| Compound | Space group | System | Functional | Remark | Computed smallest direct gap [eV] | expt. |
|---|---|---|---|---|---|---|
| WMoSTe3 | P3m1 | -2.4% biaxial strain in the (0001) plane | DFT (LDA) | - | 0.665 | - |
| GaInO₆Sc₂ | No. 146 | +2% biaxial strain in the (11-20) plane | DFT-PBE | - | 3.748 | - |
| CaF₄Mg | No. 36 | at 8 GPa | HSE06@PBE | - | 9.317 | - |
| Hf3ZrO8 | Pmm2 | +0.8% biaxial strain in the (100) plane | DFT-PBEsol | - | 4.443 | - |
| AlIn₂O₆Sc | No. 146 | +2% uniaxial strain along [0001] | PBE0 | - | 4.953 | - |
| AsGa₂P | No. 8 | +3% biaxial strain in the (001) plane | DFT (LDA) | - | 0.204 | GaP0.5As0.5 (alloy, F-43m): smallest direct gap 2.04 eV (polycrystal, 1e+17 carriers per cm³, 300 K, electroreflectance) |
| Hf₂Se₆Zr | No. 162 | at 6 GPa | DFT-HSE06 | doubtful: the gap is so narrow that the bands may be crossed or inverted | 1.482 | - |
| rock-salt MgSe | Fm-3m | - | GW (G0W0@PBE) | - | 3.675 | MgSe (zincblende, F-43m): band gap 4.0 eV |
| InSc3O6 | Pm | at 2 GPa | DFT-r2SCAN | - | 3.353 | - |
| lithium strontium orthosilicate | No. 152 | at 5 GPa | DFT-PBEsol | - | 5.105 | - |
| zirconium orthogermanate | No. 4 | - | DFT-PBE | - | 3.015 | - |
| half-Heusler CoSbZr | - | - | TASK | - | 2.088 | - |
| MgO₂Zn | No. 166 | - | DFT-PBE | - | 2.992 | MgO2Zn (alloy, P63mc): band gap 4.5 eV (film) |
| sodium metaniobate | No. 160 | - | DFT-PBE | - | 3.429 | NaNbO3 (Pbcm): smallest direct gap 4.45 eV (295 K, spectroscopic ellipsometry) |
| AuO₈SbW₂ | No. 3 | - | HSE06@PBE | - | 2.620 | - |
| tellurium | No. 154 | - | GW (G0W0@PBE) | - | 1.206 | Te (hexagonal, P3121): band gap 0.33 eV |
| Al₃AsP₂ | No. 156 | -1.6% biaxial strain in the (0001) plane | HSE06@PBE | - | 3.208 | - |
| HfO₅W | No. 6 | +0.75% uniaxial strain along [100] | DFT (LDA) | - | 0.782 | - |
| antimony(III) sulfide | - | isolated sheet, -0.8% uniaxial strain along a shortest lattice vector | HSE06@PBE | - | 1.461 | - |
| h-boron nitride | No. 194 | -1% biaxial strain in the (0001) plane | HSE06@PBE | - | 4.896 | BN (hexagonal layered, P63/mmc): smallest direct gap 6.36 eV (film, 300 K, photocurrent excitation spectroscopy) |
| AlB₃N₄ | No. 44 | at 3 GPa | GFN1-xTB (tight binding) | - | 1.276 | - |
| BIn₂N₄Sc | No. 156 | - | GW (G0W0@PBEsol) | - | 1.270 | - |
| cinnabar mercury(II) telluride | - | - | HSE06@PBE | - | 0.913 | HgTe (F-43m): band gap 0.0 eV (300 K) |
| wurtzite gallium mononitride | - | - | DFT-HSE06 | - | 2.949 | band gap 3.44 eV (hexagonal, 298 K) |